compound & space group & theory & formation energy [eV per atom] & measured \\
\hline
Ti2TcFe & R-3m, #166 & r²SCAN & -0.4 & - \\
CsBa7Cu4(AsO4)7(SO4) & Pm, #6 & r2SCAN+U & -2.1 & - \\
Ba2LuTaO6 & I4/m, #87 & r²SCAN & -3.5 & - \\
OsIrSiP7 & Pc, #7 & r2SCANh & -0.6 & - \\
Rb3CuZn2Mo4O16 & I-42d, #122 & r²SCAN & -2.0 & - \\
KMoO3 & Pm-3m, #221 & r²SCAN & -2.2 & - \\
Sc3MgN & Pm-3m, #221 & r2SCAN+rVV10 & -0.9 & - \\
W2AlSi3 & P4mm, #99 & r²SCAN & -0.3 & - \\
Ti5N6 & Cmme, #67 & r²SCAN & -1.8 & - \\
AlB2-type MnB2 & P6/mmm, #191 & r²SCAN & -0.3 & formation enthalpy -63.4 kJ/mol (at 298 K, by high-temperature solution calorimetry) \\
AgZn2InTe4 & I-42m, #121 & r2SCAN+rVV10 & -0.4 & - \\
Ta2TcB2 & Pnnm, #58 & r²SCAN & -0.8 & - \\